DFT results

compound; symmetry; system; method; remark; result; observed
Au6Sb3Te2Se; Cm; -; DFT-PBEsol; -; "unit-cell parameter a 7.032 Å; b-axis lattice constant 12.24 Å; lattice parameter c 6.742 Å; ρ 11.50 g cm⁻³; mean nearest-neighbour (NN) spacing 2.713 Å; β (conventional cell) 110.6 deg"; -
MgZn₄SeS₂Te₂; No. 8; -; DFT-HSE06; -; E_form -0.89 eV/atom; -
InGa₃AlAs₅; No. 160; -; DFT-PBEsol; without LO-TO splitting; top zone-centre optical mode 363 cm⁻¹; -
RhPdZnAl; No. 99; -; DFT-HSE06; -; "density of states N(E) averaged over approximately E_F ± 0.2 eV 0.210 states/eV per atom; average electron speed at the Fermi level 8.151 10⁵ m/s"; -
RuAl; Pm; -; DFT-r2SCAN; -; mean atomic volume 13.7 Å³/atom; RuAl (Pm-3m): volume = 13.39 Å³/atom (diffraction)
MgTiGa₂; No. 123; under uniaxial strain of +1.6% in the [001] direction; DFT-r2SCAN; -; "unit-cell parameter a 4.061 Å; lattice parameter c 3.956 Å; ρ 5.385 g cm⁻³; mean nearest-neighbour (NN) spacing 2.835 Å; shortest Ti–X distance (X in the first shell) 2.835 Å; largest Ti–ligand distance in the first coordination shell 2.872 Å"; -
HfTi₂GeC₄; No. 156; fixed HfTi₂SiC₄ cell; DFT-HSE06; -; theoretical E_gap 1.36 eV; -
monoclinic WP₂; -; under uniaxial strain of +3% in the [100] direction; DFT (LDA); -; density of states N(E) averaged over approximately E_F ± 0.2 eV 0.323 states/eV per atom; -